DFT results

crystal; space group; case; functional; remark; result; lab value
Lu2S3 (lutetium sesquisulfide); R-3c; (0001)-oriented surface, 9.0 Å thick film; PBEsol; -; surface formation energy 0.2 J m⁻²; -
BN (boron nitride); F-43m; (110)-oriented surface, 5.1 Å thick film; MS2; -; electron affinity (EA) 3.6 eV; BN (cubic, F-43m): electron affinity -0.3 eV
Ga4Sb3As; P-43m; -; PBE; doubtful: it includes the strain energy of another functional's geometry; alloy formation enthalpy from the F-43m parent compounds GaAs and GaSb 19.15 meV atom⁻¹; -
SnTiPb2O6; Fm-3m; -; LDA; -; "Poisson's ratio from the Hill-averaged bulk and shear moduli 0.345; longitudinal sound velocity vl (polycrystalline) 5.604 km s⁻¹; polycrystalline transverse sound velocity 2.728 km s⁻¹; ΘD (elastic) 392.6 K"; -
FeTaP; Pnma; -; LDA; -; formation energy per atom -1.0 eV per atom; -
AsP; R3m; (11-20)-oriented surface, 9.1 Å thick film; PBEsol; -; computed minimum direct energy gap 0.151 eV; bulk AsP (alloy, Cmce): band gap 0.23 eV (FTIR absorption)
α-Si3N4; P31c; Ce substituting for Si (site 2 of 2), 1 in 12; LDA; -; substitution energy E_sub 2.8 eV; -
BiAuTe4; P2/m; (100)-oriented surface, 11.7 Å thick film; PBEsol; -; work function 4.9 eV; -
L10 GaMn; P4/mmm; Mo_Mn, 25% Mo doping, +1.5% biaxial strain in the (001) plane; PBEsol; -; "a 2.727 Å; c-axis lattice parameter 3.697 Å; mean distance between the dopant and its 12 nearest neighbours 2.690 Å; atomic volume change ΔΩ/Ω0 5.315 %"; -
Ta2ScYO8; P2; -; TPSS; -; atomic volume 12 A^3/atom; -
HfVO4; Cmmm; (010) surface, 10.0 Å film; PBE; -; surface formation energy 0.6 J m⁻²; -
Sn2SSeTe2; P3m1; Bi_Te (site 2 of 2), 12.5% Bi doping; PBE+D3(BJ); -; N(E) within ~0.4 eV of EF 0.454 states/eV per atom; -
vacancy-ordered double perovskite caesium hexachloromolybdate(IV); -; (111)-oriented surface, 18.4 Å thick film; PBE; -; surface formation energy 0.1 J m⁻²; -
SnCdI3Br; Cm; 2D form, 2 monolayers; PBE0@PBE; doubtful; electron affinity (EA) 3.5 eV; -
ZnSiN2; R-3m; (11-20) surface, 7.1 Å film; PBE; -; computed minimum direct energy gap 0.226 eV; -
MgNa2SiO4; Pc; -; HSE06@PBE; -; computed VBM–CBM gap 5.6 eV; -
GaInO3; R-3; -; r²SCAN; -; computed minimum direct energy gap 2.612 eV; GaInO3 (β-Ga2O3 type, C2/m): band gap 3.3 eV (approximate)
NbInSi2; R3m; (11-20)-oriented surface, 5.2 Å thick film; PBEsol; -; N(E) within ~0.2 eV of EF 0.500 states/eV per atom; -
BeLiAs; P4/nmm; (100)-oriented surface, 7.5 Å thick film; SCAN; -; valence band maximum below the vacuum level 4.3 eV; -
Mn2Fe2Co; C2/m; (100) surface, 5.7 Å film; PBEsol; -; "mean nearest-neighbor separation 2.391 Å; vertical distance between the film's topmost and bottommost nuclei 4.632 Å; min. internuclear distance 2.386 Å"; -
TiOBr (titanium(III) oxybromide); Pmmn; -; r2SCAN+rVV10; -; N(E) within ~0.2 eV of EF 0.551 states/eV per atom; -
ZrHf2Se4Te2; C2/m; 2D form, 1L nanosheet; PBE+D3(BJ); doubtful; N(E) within ~0.2 eV of EF 0.151 states/eV per atom; -
ordered Ga0.5Al1.5O3; R3; Cd_Ga, 1-in-4 replacement; PBEsol; -; "total spin moment ms of the cell 1 Bohr magnetons; highest spin moment of any atom 0.102 Bohr magnetons"; -
In (indium metal); R-3m; (0001)-oriented surface, 22.7 Å thick film; PBE; -; computed VBM–CBM gap 0.0 eV; bulk In (I4/mmm): band gap 0 eV (a metal, no gap)